Simulation summary

[GGA-PBEsol] Nb2Si3V2 (space group C2/m): cell volume per atom = 14.3 Å^3/atom
[r²SCAN] ordered Al0.5Ga0.5N (space group P3m1), +1.2% uniaxial deformation along [11-20]: cell volume per atom = 11.0 Å^3/atom
[r²SCAN] ordered Ge0.5Sn0.5O2 (space group C2): cell volume per atom = 18.8 Å^3/atom
[AM05] CdLi2SiTe4 (space group I-42m): cell volume per atom = 30.4 Å^3/atom
[HSE] GaMg7 (space group P-6m2): cell volume per atom = 21.6 Å^3/atom
[PET-MAD-S 1.6 (machine-learned potential)] CdNa2Pb (space group Cmcm): cell volume per atom = 29.3 Å^3/atom; vs lab value: CdNa2Pb (F-43m): volume = 25.22 Å³/atom (diffraction)
[GGA-PBEsol] FeIrPt6 (space group I4/mmm): cell volume per atom = 14.5 Å^3/atom
[HSE06+D3] C2H4N2Se2 (space group P2_1/c): cell volume per atom = 13.9 Å^3/atom
[GGA-PBEsol] MnOSr3 (space group Pm-3m): cell volume per atom = 27.2 Å^3/atom
[rev-vdW-DF2] Cl6OSTi (space group P-1), -1% biaxial strain parallel to (001): cell volume per atom = 24.0 Å^3/atom
[r²SCAN+D3(BJ)-ATM] ordered Mg2SI1.5Br0.5 (space group Cm): cell volume per atom = 26.0 Å^3/atom
[GGA-PBEsol] LaO2ScSe (space group Cmcm): cell volume per atom = 17.5 Å^3/atom
[rVV10] C4Cl4S3 (space group P-1): cell volume per atom = 20.3 Å^3/atom; vs lab value: volume = 21.18 Å³/atom (180 K, diffraction)
[GGA-PBEsol] EuMgSb (space group I4/mmm): cell volume per atom = 26.6 Å^3/atom
[PET-OMat-S (machine-learned potential)] Ir2MnTa (space group Pmmm), under 8 GPa (remark: not the ground state): cell volume per atom = 14.2 Å^3/atom
[GGA-PBEsol] Mg5Pb2S4Se3 (space group R3m): cell volume per atom = 26.8 Å^3/atom
[r²SCAN] NiO3Zr (space group R-3): cell volume per atom = 11.4 Å^3/atom
[PET-OMAD-S (machine-learned potential)] Cd2PbTe3 (space group P3m1): cell volume per atom = 37.8 Å^3/atom
[BEEF-vdW] AsCaRu (space group P4/nmm): cell volume per atom = 20.6 Å^3/atom
[PET-OMat-S (machine-learned potential)] Al7N2P5 (space group I-4m2): cell volume per atom = 17.3 Å^3/atom
[HSE] Cd4HgSe5TeZn (space group Cm), +3% uniaxial deformation along [001]: cell volume per atom = 29.3 Å^3/atom
[rev-vdW-DF2] CI4 (space group I-42m), +0.8% uniaxial deformation along [110]: cell volume per atom = 36.1 Å^3/atom
[GGA-PBEsol] GeMgO3 (space group R3): cell volume per atom = 9.6 Å^3/atom; vs lab value: GeMgO3 (C2/c): volume = 10.88 Å³/atom (293 K, diffraction)
[HSE] antiperovskite Ca3OSn, under 1 GPa: cell volume per atom = 22.2 Å^3/atom; vs lab value: Ca3OSn (Pm-3m) at ambient pressure: volume = 22.59 Å³/atom (diffraction)